| formula | space group | case | method | remark | result | observed |
|---|---|---|---|---|---|---|
| TiPtSi | F-43m | - | PBEsol | - | ν (Hill average) 0.319; polycrystalline longitudinal sound velocity 5.548 km s⁻¹; transverse sound velocity v_t of the polycrystalline aggregate 2.859 km s⁻¹; Debye characteristic temperature from elastic data 373.9 K | - |
| zinc-blende GaP | F-43m | - | r2SCAN | - | ν (Hill average) 0.225; empirical-model Hv 8.947 GPa; polycrystalline longitudinal sound velocity 6.363 km s⁻¹; transverse sound velocity v_t of the polycrystalline aggregate 3.790 km s⁻¹; Debye characteristic temperature from elastic data 458.1 K | Poisson's ratio 0.307 (zincblende), Knoop hardness 950 kgf/mm² (zinc-blende), longitudinal speed of sound 6.32 km/s (298 K), transverse speed of sound 3.75 km/s, Debye temperature 446 K (sphalerite) |
| LiGaC | F-43m | - | PBEsol | - | ν (Hill average) 0.143; polycrystalline longitudinal sound velocity 7.872 km s⁻¹; transverse sound velocity v_t of the polycrystalline aggregate 5.080 km s⁻¹; Debye characteristic temperature from elastic data 761.9 K | - |
| Ag3Ni | Pm-3m | - | PBEsol | - | ν (Hill average) 0.373; polycrystalline longitudinal sound velocity 4.211 km s⁻¹; transverse sound velocity v_t of the polycrystalline aggregate 1.892 km s⁻¹; Debye characteristic temperature from elastic data 257.3 K | - |
| In4CN3 | Pm-3m | - | PBEsol | - | ν (Hill average) 0.266; polycrystalline longitudinal sound velocity 5.925 km s⁻¹; transverse sound velocity v_t of the polycrystalline aggregate 3.347 km s⁻¹; Debye characteristic temperature from elastic data 473.8 K | - |
| diamond cubic Sn | - | - | r2SCAN | - | ν (Hill average) 0.258; empirical-model Hv 3.800 GPa; polycrystalline longitudinal sound velocity 3.718 km s⁻¹; transverse sound velocity v_t of the polycrystalline aggregate 2.125 km s⁻¹; Debye characteristic temperature from elastic data 214.1 K | Debye temperature 210 K (gray, calorimetric, low-temperature limit); Sn (I41/amd): Poisson's ratio 0.342, Vickers hardness 0.069 GPa (microhardness), longitudinal speed of sound 3220 m/s (from measured elastic properties), transverse speed of sound 1.67 km/s (293 K, isotropic solid) |
| Li3AuO | Pm-3m | - | SCAN | - | ν (Hill average) 0.237; polycrystalline longitudinal sound velocity 4.127 km s⁻¹; transverse sound velocity v_t of the polycrystalline aggregate 2.422 km s⁻¹; Debye characteristic temperature from elastic data 347.0 K | - |
| Ga2S3 | P-3m1 | - | PBE+D3(BJ) | doubtful | ν (Hill average) 0.283 | - |
| zinc-blende GeC | F-43m | - | GFN1-xTB (tight binding) | - | ν (Hill average) 0.222; empirical-model Hv 16.39 GPa; polycrystalline longitudinal sound velocity 7.324 km s⁻¹; transverse sound velocity v_t of the polycrystalline aggregate 4.379 km s⁻¹; Debye characteristic temperature from elastic data 623.0 K | - |
| ZnO | F-43m | - | PBE+D3(BJ) | - | ν (Hill average) 0.372; polycrystalline longitudinal sound velocity 5.778 km s⁻¹; transverse sound velocity v_t of the polycrystalline aggregate 2.604 km s⁻¹; Debye characteristic temperature from elastic data 380.6 K | ZnO (P63mc): longitudinal speed of sound 5.96 km/s (Voigt-Reuss-Hill average of measured elastic constants), transverse speed of sound 3 km/s, Debye temperature 440 K (calorimetric, adiabatic calorimetry below 20 K); ZnO (wurtzite, P63mc): Poisson's ratio 0.35 (Voigt average from measured single-crystal stiffnesses) |
| WV2 | Fd-3m | on the lattice of TaV2 | r2SCAN | - | ν (Hill average) 0.304; polycrystalline longitudinal sound velocity 5.417 km s⁻¹; transverse sound velocity v_t of the polycrystalline aggregate 2.876 km s⁻¹; Debye characteristic temperature from elastic data 388.8 K | - |
| Ba2LaSbO6 | Fm-3m | - | PBE | - | ν (Hill average) 0.305; polycrystalline longitudinal sound velocity 5.490 km s⁻¹; transverse sound velocity v_t of the polycrystalline aggregate 2.905 km s⁻¹; Debye characteristic temperature from elastic data 378.3 K | - |
| Ac | Fm-3m | - | r2SCAN | - | ν (Hill average) 0.286; polycrystalline longitudinal sound velocity 2.141 km s⁻¹; transverse sound velocity v_t of the polycrystalline aggregate 1.172 km s⁻¹; Debye characteristic temperature from elastic data 108.5 K | - |
| cubic perovskite SrTiO3 | - | - | PBE | - | ν (Hill average) 0.235; polycrystalline longitudinal sound velocity 7.941 km s⁻¹; transverse sound velocity v_t of the polycrystalline aggregate 4.673 km s⁻¹; Debye characteristic temperature from elastic data 669.0 K | Poisson's ratio 0.23, longitudinal speed of sound 8.03 km/s (perovskite, isotropic aggregate), transverse speed of sound 4.778 km/s (perovskite, cubic, 298 K, Hill average of single-crystal constants, ultrasonic pulse), Debye temperature 689.6 K (perovskite, 298 K, from elastic constants, from room-temperature elastic constants) |
| AlSb | - | - | PBE | - | ν (Hill average) 0.257; empirical-model Hv 4.342 GPa; polycrystalline longitudinal sound velocity 4.638 km s⁻¹; transverse sound velocity v_t of the polycrystalline aggregate 2.654 km s⁻¹; Debye characteristic temperature from elastic data 281.8 K | Poisson's ratio 0.268 (isotropic average of measured elastic constants), Knoop hardness 4 GPa, longitudinal speed of sound 4.85 km/s (298 K), transverse speed of sound 2.84 km/s, Debye temperature 292 K (referred to 0 K) |
| diamond-cubic Ge | Fd-3m | - | PBE+D3(BJ) | - | ν (Hill average) 0.196; empirical-model Hv 6.980 GPa; polycrystalline longitudinal sound velocity 4.872 km s⁻¹; transverse sound velocity v_t of the polycrystalline aggregate 2.997 km s⁻¹; Debye characteristic temperature from elastic data 344.1 K | Poisson's ratio 0.207 (isotropic average of measured elastic constants), Knoop hardness 7.65 GPa, longitudinal speed of sound 5400 m/s, transverse speed of sound 3.26 km/s, Debye temperature 374 K (pure) |
| CsRbSnBr6 | F-43m | - | PBE+D3(BJ) | - | ν (Hill average) 0.278; polycrystalline longitudinal sound velocity 2.265 km s⁻¹; transverse sound velocity v_t of the polycrystalline aggregate 1.256 km s⁻¹; Debye characteristic temperature from elastic data 127.5 K | - |
| CdSc2O4 | Fd-3m | - | PBEsol | - | ν (Hill average) 0.335; polycrystalline longitudinal sound velocity 6.852 km s⁻¹; transverse sound velocity v_t of the polycrystalline aggregate 3.417 km s⁻¹; Debye characteristic temperature from elastic data 486.2 K | - |
| KYHf2O6 | Fm-3m | - | PBE | - | ν (Hill average) 0.269; polycrystalline longitudinal sound velocity 6.427 km s⁻¹; transverse sound velocity v_t of the polycrystalline aggregate 3.616 km s⁻¹; Debye characteristic temperature from elastic data 497.4 K | - |
| 3C-SiC | F-43m | - | PBEsol | - | ν (Hill average) 0.169; empirical-model Hv 28.36 GPa; polycrystalline longitudinal sound velocity 12.09 km s⁻¹; transverse sound velocity v_t of the polycrystalline aggregate 7.631 km s⁻¹; Debye characteristic temperature from elastic data 1148 K | Poisson's ratio 0.19 (β), microindentation hardness 2500 kgf/mm² (β, cubic), longitudinal speed of sound 11.2 km/s (cubic), Debye temperature 1200 K (3C); SiC (phase not stated): transverse speed of sound 7.74 km/s (ceramic, SiC-B grade, density 3.23 g/cm3) |
| zinc-blende ScN | - | - | r2SCAN | - | ν (Hill average) 0.357; polycrystalline longitudinal sound velocity 7.909 km s⁻¹; transverse sound velocity v_t of the polycrystalline aggregate 3.732 km s⁻¹; Debye characteristic temperature from elastic data 511.9 K | ScN (Fm-3m): Debye temperature 721 K |
| LaIn3 | Pm-3m | - | PBEsol | - | ν (Hill average) 0.263; polycrystalline longitudinal sound velocity 3.648 km s⁻¹; transverse sound velocity v_t of the polycrystalline aggregate 2.069 km s⁻¹; Debye characteristic temperature from elastic data 231.0 K | Debye temperature 170 K (AuCu3 type, calorimetric, fit to heat capacity over 7-300 K) |
| cubic ZrO2 | Fm-3m | - | LDA | - | ν (Hill average) 0.311; polycrystalline longitudinal sound velocity 8.148 km s⁻¹; transverse sound velocity v_t of the polycrystalline aggregate 4.269 km s⁻¹; Debye characteristic temperature from elastic data 646.6 K | Poisson's ratio 0.31 (cubic, 298 K); ZrO2 (phase not stated): longitudinal speed of sound 7020 m/s (ceramic, sample density 5.70 g/cm3), transverse speed of sound 3660 m/s (ceramic, sample density 5.70 g/cm3) |
| pyrite-type TiO2 | - | - | vdW-DF-C09 | - | ν (Hill average) 0.319; polycrystalline longitudinal sound velocity 9.467 km s⁻¹; transverse sound velocity v_t of the polycrystalline aggregate 4.878 km s⁻¹; Debye characteristic temperature from elastic data 767.4 K | TiO2 (rutile, P42/mnm): longitudinal speed of sound 9.27 km/s (polycrystal), transverse speed of sound 5400 m/s (average value), Debye temperature 760 K; TiO2 (tetragonal): Poisson's ratio 0.268 (polycrystal, 293 K) |
| half-Heusler HfPdSn | F-43m | - | revPBE | - | ν (Hill average) 0.293; polycrystalline longitudinal sound velocity 4.343 km s⁻¹; transverse sound velocity v_t of the polycrystalline aggregate 2.351 km s⁻¹; Debye characteristic temperature from elastic data 279.1 K | - |
| Ba2OsInO6 | Fm-3m | - | PBEsol | not the ground state | ν (Hill average) 0.282; polycrystalline longitudinal sound velocity 5.724 km s⁻¹; transverse sound velocity v_t of the polycrystalline aggregate 3.154 km s⁻¹; Debye characteristic temperature from elastic data 436.7 K | - |
| SrTaO3 | Pm-3m | on the lattice of BaTaO3 | optB88-vdW | - | ν (Hill average) 0.277; polycrystalline longitudinal sound velocity 5.859 km s⁻¹; transverse sound velocity v_t of the polycrystalline aggregate 3.254 km s⁻¹; Debye characteristic temperature from elastic data 448.4 K | - |
| Rb2WCl6 | Fm-3m | - | PBE | - | ν (Hill average) 0.290; polycrystalline longitudinal sound velocity 2.239 km s⁻¹; transverse sound velocity v_t of the polycrystalline aggregate 1.217 km s⁻¹; Debye characteristic temperature from elastic data 130.9 K | - |
| cubic SrZrO3 | Pm-3m | - | r2SCAN | - | ν (Hill average) 0.254; polycrystalline longitudinal sound velocity 7.515 km s⁻¹; transverse sound velocity v_t of the polycrystalline aggregate 4.314 km s⁻¹; Debye characteristic temperature from elastic data 587.8 K | SrZrO3 (Pnma): Poisson's ratio 0.25 |
| Mn6FeCu | Pm-3 | - | PBE | doubtful | ν (Hill average) 0.342; polycrystalline longitudinal sound velocity 6.711 km s⁻¹; transverse sound velocity v_t of the polycrystalline aggregate 3.285 km s⁻¹; Debye characteristic temperature from elastic data 496.7 K | - |
| ThRu2 | Fd-3m | - | r2SCAN | - | ν (Hill average) 0.476; polycrystalline longitudinal sound velocity 3.871 km s⁻¹; transverse sound velocity v_t of the polycrystalline aggregate 0.822 km s⁻¹; Debye characteristic temperature from elastic data 105.6 K | - |
| Hf3InN4 | Pm-3m | - | PBE | - | ν (Hill average) 0.287; polycrystalline longitudinal sound velocity 5.565 km s⁻¹; transverse sound velocity v_t of the polycrystalline aggregate 3.039 km s⁻¹; Debye characteristic temperature from elastic data 439.0 K | - |